First-principles data

DFT-PBEsol predicts that monoclinic Sr2CeIrO6 (P2_1/c) has a cell length a of 5.789 Å, a unit-cell parameter b of 5.843 Å and a unit-cell parameter c of 9.991 Å. Experimentally, Sr2CeIrO6 (P21/c) has a = 5.834, b = 5.844 Å (powder, 295 K, X-ray Rietveld, on the paper's own axes).

DFT-r2SCAN predicts that a Ge substitutional on Pd in beta-PdCu (1 out of 16) has a cell length a of 2.978 Å, a mean dopant–neighbour distance over the 8 closest atoms of 2.558 Å and a volume change per atom of -0.200 %.

DFT-r2SCAN gives orthorhombic KLiAg2I4 (I222) a cell length a of 7.668 Å, a unit-cell parameter b of 8.321 Å, a unit-cell parameter c of 8.972 Å, a density ρ of 4.464 g/cm3, a ⟨dNN⟩ of 2.825 Å and an average distance between Li and its 4 nearest neighbours of 2.766 Å.

r²SCAN+rVV10 predicts that trigonal PtSeTe (P3m1) has a cell length a of 3.910 Å and a unit-cell parameter c of 5.144 Å.

DFT-r2SCAN predicts that a Pd substitutional on Rh in tetragonal HfRhNi2 (P4/mmm) (1 out of 8) has a cell length a of 3.761 Å, a unit-cell parameter c of 3.823 Å, a mean dopant–neighbour distance over the 12 closest atoms of 2.686 Å and a volume change per atom of 0.142 %.

rev-vdW-DF2 gives monoclinic As2O3 (C2) a cell length a of 8.488 Å, a unit-cell parameter b of 4.512 Å, a unit-cell parameter c of 5.250 Å, a density ρ of 3.845 g/cm3, a ⟨dNN⟩ of 1.807 Å and a conventional unit-cell parameter β of 121.8 degrees. Experiment gives As2O3 (amorphous) a density of 3738 kg/m³ (298 K).

DFT-r2SCAN gives a Cd substitutional on In (site 2 of 6) in monoclinic In6GaN2As5 (Cm) (1 out of 18) a cell length a of 6.975 Å, a unit-cell parameter b of 4.027 Å, a unit-cell parameter c of 23.64 Å, a mean dopant–neighbour distance over the 4 closest atoms of 2.573 Å and a volume change per atom of -0.458 %.

DFT-r2SCAN gives a P substitutional on As in tetragonal Cu5SnAs (P4/mmm) (1 out of 4) a cell length a of 4.019 Å, a unit-cell parameter c of 6.235 Å, a mean dopant–neighbour distance over the 8 closest atoms of 2.349 Å and a volume change per atom of -1.238 %.

DFT-r2SCAN predicts that monoclinic Mo2N3 (Cm) has a cell length a of 4.990 Å, a unit-cell parameter b of 8.587 Å, a unit-cell parameter c of 5.315 Å, a density ρ of 7.193 g/cm3, a ⟨dNN⟩ of 2.036 Å and a conventional unit-cell parameter β of 108.4 degrees.

DFT-r2SCAN gives an O substitutional on N (site 3 of 8) in rhombohedral Ga5Al3N8 (R3m) (O doping level: 12.5%) a cell length a of 3.150 Å, a unit-cell parameter c of 62.60 Å, a mean dopant–neighbour distance over the 4 closest atoms of 2.020 Å and a volume change per atom of 1.722 %.

r²SCAN+rVV10 predicts that Ta2NbWSe8 (Pmm2) has a cell length a of 3.415 Å, a unit-cell parameter b of 12.99 Å and a unit-cell parameter c of 5.935 Å.

DFT-r2SCAN predicts that trigonal Ru3As2 (P-3m1) has a cell length a of 3.959 Å, a unit-cell parameter c of 5.631 Å, a density ρ of 9.845 g/cm3, a ⟨dNN⟩ of 2.420 Å and an average distance between Ru and its 4 nearest neighbours of 2.467 Å.

DFT-r2SCAN predicts that tetragonal CoAl2S4 (I4_1/amd) (remark: not the ground state) has a cell length a of 7.051 Å and a unit-cell parameter c of 9.965 Å.

r²SCAN+D3(BJ) predicts that a P substitutional on Sb in paraelectric SbSI (1 out of 8) has a cell length a of 8.650 Å, a unit-cell parameter b of 4.065 Å, a unit-cell parameter c of 10.29 Å, a mean dopant–neighbour distance over the 3 closest atoms of 2.180 Å and a volume change per atom of -0.150 %.

DFT-HSE06 predicts that orthorhombic RbO2I (Cmcm) has a cell length a of 6.549 Å, a unit-cell parameter b of 6.558 Å, a unit-cell parameter c of 8.318 Å, a density ρ of 4.543 g/cm3, a ⟨dNN⟩ of 2.154 Å and an average distance between I and its 2 nearest neighbours of 1.863 Å.

DFT-r2SCAN predicts that an Y substitutional on La in rhombohedral La2RuNi3 (R-3m) (1 out of 8) has a cell length a of 5.136 Å, a unit-cell parameter c of 13.11 Å, a mean dopant–neighbour distance over the 16 closest atoms of 3.059 Å and a volume change per atom of -0.715 %.

r²SCAN+D3(BJ) gives an As substitutional on Te in trigonal Hf3S3Se2Te (P3m1) (1 out of 4) a cell length a of 3.700 Å, a unit-cell parameter c of 18.48 Å, a mean dopant–neighbour distance over the 3 closest atoms of 2.677 Å and a volume change per atom of -1.087 %.

DFT-r2SCAN predicts that rhombohedral Y4Ag3Ga (R-3m) has a cell length a of 5.104 Å and a unit-cell parameter c of 25.14 Å.

DFT-r2SCAN gives orthorhombic CsPbBr3 (Cmcm) a cell length a of 4.511 Å, a unit-cell parameter b of 14.83 Å, a unit-cell parameter c of 11.62 Å, a density ρ of 4.957 g/cm3, a ⟨dNN⟩ of 3.162 Å and an average distance between Cs and its 8 nearest neighbours of 3.719 Å. When CsPbBr3 (orthorhombic, Pnma) is measured, the density is 4.86 g/cm³.

DFT-HSE06 predicts that tetragonal RbLiWO4 (I-4) has a cell length a of 5.794 Å, a unit-cell parameter c of 8.019 Å, a density ρ of 4.198 g/cm3, a ⟨dNN⟩ of 1.967 Å and a min. internuclear distance of 1.771 Å.

DFT-r2SCAN gives orthorhombic Rh3AlPt23 (Imm2) a cell length a of 8.314 Å, a unit-cell parameter b of 11.75 Å and a unit-cell parameter c of 8.313 Å.

DFT-r2SCAN gives orthorhombic SrRhAuGa2 (Cmme) a cell length a of 6.210 Å, a unit-cell parameter b of 6.221 Å and a unit-cell parameter c of 10.43 Å.

DFT-PBEsol predicts that tetragonal Ag3CuCl4 (I-42m) has a cell length a of 5.737 Å and a unit-cell parameter c of 11.41 Å.

DFT-HSE06 gives a Cl substitutional on Br in a sheet of ZrS2Br2 (Cl doping level: 25%) a cell length a of 6.744 Å, a unit-cell parameter b of 12.03 Å, a separation of the outermost nuclei along the surface normal of 3.946 Å, a mean dopant–neighbour distance over the 2 closest atoms of 2.615 Å and a relative change in area per atom of -1.716 %.